1. Hf2TiS3Se3 in P3m1, S-site P (site 2 of 3), 16.7% P doping: PBE+D3(BJ) cell parameter a 3.570 Å, unit cell dimension c 17.41 Å, average distance from the impurity site to the 3 nearest atoms 2.609 Å, lattice volume change on a per-atom basis -1.559 %
2. In2GaAlP4 in P3m1, Ga-site Ge, 1 in every 4 substituted: PBE cell parameter a 4.065 Å, unit cell dimension c 13.28 Å, average distance from the impurity site to the 4 nearest atoms 2.473 Å, lattice volume change on a per-atom basis 0.527 %
3. InAlN2 in P3m1, P substituting for N (next to 3 Al and 1 In), 1 in 18: PBEsol cell parameter a 3.349 Å, unit cell dimension c 5.491 Å, average distance from the impurity site to the 4 nearest atoms 2.339 Å, lattice volume change on a per-atom basis 3.368 %
4. Nb3AlCN3 in Pmm2: r²SCAN cell parameter a 3.049 Å, b 4.359 Å, unit cell dimension c 6.253 Å
5. TiTaNb2C2 in P3m1, Ta-site Hf, 1 in every 4 substituted: PBEsol cell parameter a 3.091 Å, unit cell dimension c 9.850 Å, average distance from the impurity site to the 3 nearest atoms 2.240 Å, lattice volume change on a per-atom basis 0.897 %
6. Nb3B2 in P4/mbm: r²SCAN cell parameter a 6.204 Å, unit cell dimension c 3.293 Å [observed: a = 6.185, c = 3.281 Å (U3Si2 type)]
7. Ba4Se3S5 in P1: r²SCAN cell parameter a 4.861 Å, b 9.201 Å, unit cell dimension c 9.560 Å
8. C15 HfW2: PBE cell parameter a 7.617 Å [observed: a = 7.556 Å (MgCu2 type)]
9. Ti3Se2Te4 in P3m1, Se-site Cl (site 1 of 2), 1 in every 8 substituted: PBE+D3(BJ) cell parameter a 3.618 Å, unit cell dimension c 18.83 Å, average distance from the impurity site to the 3 nearest atoms 2.532 Å, lattice volume change on a per-atom basis 0.195 %
10. PtZnGa2Al2 in R3m, Cd substituting for Al (4-fold site), 12.5% Cd: PBEsol cell parameter a 4.195 Å, unit cell dimension c 20.67 Å, average distance from the impurity site to the 4 nearest atoms 2.644 Å, lattice volume change on a per-atom basis 1.235 %
11. Ga4Te2SeS in P3m1: PBE+D3(BJ) cell parameter a 3.897 Å, unit cell dimension c 16.12 Å
12. Cu2HgBr4 in I-42m, Cd substituting for Hg, 1 in 5: r²SCAN cell parameter a 5.659 Å, unit cell dimension c 12.01 Å, average distance from the impurity site to the 4 nearest atoms 2.637 Å, lattice volume change on a per-atom basis -0.348 %
13. Cd2MgSeTe2 in P3m1: PBE cell parameter a 4.559 Å, unit cell dimension c 11.10 Å, volumetric mass density 4.848 g/cm^3, nearest-neighbor distance averaged over all atoms 2.732 Å, separation of the closest pair of atoms 2.589 Å
14. GeSi2 in Cm, Mg substituting for Si (site 3 of 8), 6.25% Mg: PBE cell parameter a 20.56 Å, b 3.917 Å, unit cell dimension c 6.548 Å, average distance from the impurity site to the 4 nearest atoms 2.599 Å, lattice volume change on a per-atom basis 2.139 %
15. Be10HfZr in P6/mmm: r²SCAN cell parameter a 4.540 Å, unit cell dimension c 6.898 Å
16. In6PSb5 in Pm, Sb-site Si (site 4 of 5), 1 in every 10 substituted: PBEsol cell parameter a 7.751 Å, b 4.495 Å, unit cell dimension c 11.11 Å, average distance from the impurity site to the 4 nearest atoms 2.606 Å, lattice volume change on a per-atom basis -2.211 %
17. MgScGaSnN4 in Pm, (100) biaxial strain ε_∥ = +3.6%, ordered-cell indexing: PBEsol cell parameter a 5.129 Å, b 3.491 Å, unit cell dimension c 6.116 Å
18. SiWO4 in Cmmm: PBEsol cell parameter a 6.352 Å, b 6.591 Å, unit cell dimension c 2.678 Å, volumetric mass density 8.175 g/cm^3, nearest-neighbor distance averaged over all atoms 1.811 Å, separation of the closest pair of atoms 1.767 Å
19. BaTiO3 in Amm2: LDA cell parameter a 3.923 Å, b 5.588 Å, unit cell dimension c 5.598 Å [observed: a = 3.99, b = 5.669, c = 5.682 Å (diffraction, on the paper's own axes)]
20. GeSn7 in P-43m: PBE cell parameter a 6.532 Å
21. Cd3HgTe4 in P3m1, Bi substituting for Hg (site 1 of 2), 16.7% Bi: PBEsol cell parameter a 4.616 Å, unit cell dimension c 30.23 Å, average distance from the impurity site to the 4 nearest atoms 3.034 Å, lattice volume change on a per-atom basis 1.518 %
22. Zr3TiS5Se3 in P3m1, Cl substituting for S (site 5 of 5), 6.67% Cl: rVV10 cell parameter a 3.703 Å, unit cell dimension c 23.76 Å, average distance from the impurity site to the 3 nearest atoms 2.731 Å, lattice volume change on a per-atom basis 0.641 %
23. SrAl2Si2 in P-3m1, Si-site Ga, 1 in every 12 substituted: PBEsol cell parameter a 4.175 Å, unit cell dimension c 7.374 Å, lattice volume change on a per-atom basis 0.473 %
24. NbWCN in Pmm2: PBE cell parameter a 2.863 Å, b 2.947 Å, unit cell dimension c 5.119 Å
25. low-temperature Mn4Al11, Mn-site Cr (site 1 of 2), 1 in every 8 substituted: PBE cell parameter a 5.019 Å, b 5.072 Å, unit cell dimension c 8.801 Å, average distance from the impurity site to the 10 nearest atoms 2.632 Å, lattice volume change on a per-atom basis 0.760 %
26. B20 CoSi in P213, In substituting for Si, 1 in 16: PBEsol cell parameter a 4.428 Å, average distance from the impurity site to the 13 nearest atoms 2.623 Å, lattice volume change on a per-atom basis 2.847 %
27. pyrite-type IrO2, Ir-site Ga, 1 in every 8 substituted: r²SCAN cell parameter a 4.870 Å, average distance from the impurity site to the 6 nearest atoms 2.000 Å, lattice volume change on a per-atom basis -0.669 %
28. CsCl-type SiRu: PBEsol cell parameter a 2.910 Å [observed: a = 2.909 Å (CsCl type)]
29. Cu2ZnGeTe4 in I-42m: r²SCAN cell parameter a 6.033 Å, unit cell dimension c 11.96 Å [observed: a = 5.954 Å (reported as stannite, Cu/Zn disorder likely, X-ray diffraction)]
30. TiTaSi4 in C2, Si-site Al (site 4 of 4), 1 in every 20 substituted: PBE cell parameter a 3.566 Å, b 13.73 Å, unit cell dimension c 3.605 Å, average distance from the impurity site to the 8 nearest atoms 2.640 Å, lattice volume change on a per-atom basis 0.213 %
31. VSSe in P63mc: PBE+D3(BJ) cell parameter a 3.207 Å, unit cell dimension c 11.83 Å, volumetric mass density 5.105 g/cm^3, nearest-neighbor distance averaged over all atoms 2.377 Å, average interlayer spacing 5.914 Å
32. NbTi3Si4 in Pmmm: PBE cell parameter a 3.590 Å, b 4.388 Å, unit cell dimension c 7.591 Å